Computed values

Q: What does DFT (r2SCAN) give for the (100) surface of Zr8C4O [P-4m2]?
A: The E_ads(F) from r2SCAN is -2.817 eV.

Task: estimate the hybrid DFT (HSE06) result for pyrochlore Sm2Sn2O7 (remark: 4f levels left out).
Answer: calculated bandgap 4.51 eV

Q: What does HSE06+D3 give for PbPd8O2(Se2O5)7(SeO3) [P1]?
A: The formation enthalpy is -0.62 eV per atom.

Q: What does r2SCAN+rVV10 give for the (001) surface of SrSn(PO4)2 [C2/m]?
A: The valence band maximum below the vacuum level is 4.86 eV.

Task: estimate the DFT (r2SCAN) result for V4Cr5 [I4/mmm].
Answer: maximum local magnetic moment 2.13 Bohr magnetons, saturation magnetization 0.00 T, spin polarization ratio at the Fermi energy (absolute value) 0.00 % and energetic preference for ferromagnetism over the lowest-lying alternative ordering -31 meV per magnetic atom

Task: estimate the DFT (r2SCAN) result for the (231) surface of Fe4Ir [I4/m].
Answer: surface formation energy 2.69 J m⁻²

Q: What does the study of adsorption in BEEF-vdW (on RPBE's structures) give for the (001) surface of Sr4Pd3Ge [Pmm2]?
A: The BEEF-vdW ensemble uncertainty in the H adsorption energy is 0.07 eV, the standard deviation σ_BEEF of the binding energy of adsorbed CO is 0.16 eV and the σ_BEEF-vdW(ΔE_ads(H) − ΔE_ads(CO)) is 0.12 eV.

Q: What does DFT (r2SCAN) give for the (011) surface of Ba4SbCl5 [Immm]?
A: The surface formation energy is 0.18 J m⁻².

Q: What does DFT (r2SCAN) give for Zr5BSb3 [P63/mcm]?
A: The formation enthalpy is -0.89 eV per atom.

Q: What does r2SCAN+rVV10 give for a neutral vacancy on the S sublattice (V(S)) in tetragonal Na3SbS4?
A: The vacancy-induced change in total magnetic moment is 0.00 Bohr magnetons.

Q: What does r2SCANh give for Al32Ge15CS16 [P-4]?
A: The calculated electronic band gap Eg with SOC included is 1.81 eV, the crystallographic density Dx is 3.02 g/cm^3 and the E_hull (compound itself excluded from the hull) is 53 meV atom⁻¹.

Task: estimate the DFT (r2SCAN) result for L12 ScAl3 [Pm-3m].
Answer: bulk modulus B0 94 GPa
In experiments on ScAl3 (Pm-3m), the bulk modulus is 91.5 GPa (L12 ordered cubic, 298 K).